When TaOI2 (C2/m) is measured, the volume is 26.61 Å³/atom (293 K, diffraction). At the r2SCAN+D3(BJ) level, monoclinic TaOI₂ (C2/m) shows a cell volume per atom of 27.0 Å³ per atom. According to PBEsol, tetragonal NaLi₂AgI₄ (I4̄2m) has a cell volume per atom of 35.2 Å³ per atom.